PET-MAD-S 1.6 (machine-learned potential) run on Sr2RuAuZn6 (C2/m) (remark: doubtful) finished: bulk modulus = 63 GPa
CHGNet 0.3.0 (machine-learned potential) run on hexagonal manganese monosulfide (P63/mmc, hexagonal) (remark: not the ground state; doubtful: it relaxed to a cell whose proportions differ from the given one's by over 8%) finished: bulk modulus = 151 GPa [lab value: MnS (Fm-3m): bulk modulus = 74 GPa (powder, X-ray diffraction in a diamond anvil cell)]
PET-OMat-S (machine-learned potential) run on tetragonal Mn4Nb2GeSi (P4/mmm, tetragonal) finished: bulk modulus = 218 GPa
MACE-MPA-0 (machine-learned potential) run on trigonal Co7Cu5 (P3m1, trigonal) finished: bulk modulus = 163 GPa
PBEsol run on CsKCdPb (Ama2) finished: bulk modulus = 13 GPa
PBEsol run on orthorhombic In4P2NSb (Pmm2, orthorhombic) finished: bulk modulus = 66 GPa
PET-OMat-S (machine-learned potential) run on tetragonal MoV2Si2 (P4/mbm, tetragonal), using the Ta2MoSi2 cell parameters finished: bulk modulus = 108 GPa
PBEsol run on hexagonal Zn3Nb4 (P6/mmm, hexagonal) finished: bulk modulus = 172 GPa